| Crystal | Space group | System | experimental value | Theory | Calculated minimum direct band gap [eV] |
|---|---|---|---|---|---|
| rhombohedral CoCO$_3$ | R-3c | +3% uniaxial strain parallel to [0001] | - | GGA-PBEsol | 0.388 |
| orthorhombic ScGe$_2$NbO$_6$ | Amm2 | - | - | GLLB-SC | 4.841 |
| orthorhombic barium lead zirconium oxide (BaPbZr$_2$O$_6$) | Pmm2 | - | - | HSE06@PBE | 4.942 |
| rhombohedral magnesium zinc oxide (MgZnO$_2$) | R-3m | -4.5% (0001) biaxial strain | MgZnO2 (alloy, P63mc): band gap = 4.5 eV (film) | GGA-PBE | 3.224 |
| Al2PAs | P3m1 | on the lattice of Ga2PAs | - | HSE | 2.569 |
| trigonal yttrium gallium aluminum nitride (YGa$_2$Al$_3$N$_6$) | P3m1 | - | - | HSE03 | 3.297 |
| BaSrHf2O6 | P4/mmm | - | - | SCAN | 4.441 |
| rhombohedral magnesium bismuth titanium oxide (MgBi$_2$TiO$_6$) | R3 | -0.8% (0001) biaxial strain | - | LDA | 2.656 |